DFT results

Mg4H2O5 (P-3m1), +1.5% uniaxial strain along [1-100]; HSE06@PBE; calculated smallest direct gap 6.057 eV
Cd7S4Se3 (R3m); PET-MAD-S 1.6+D3(BJ) (machine-learned potential); bulk modulus 57 GPa
Ti2Al3 (R-3m); EAM (force field); shear modulus (Hill average) 19.59 GPa; Young's modulus (Hill average) 52.75 GPa; elastic constant C11 104.8 GPa; elastic constant C12 52.90 GPa; elastic constant C13 33.92 GPa; elastic constant C33 75.90 GPa
β-CuCl; GFN1-xTB (tight binding); volume 21 Å³/atom; vs experiment: volume 21.25 Å³/atom (diffraction)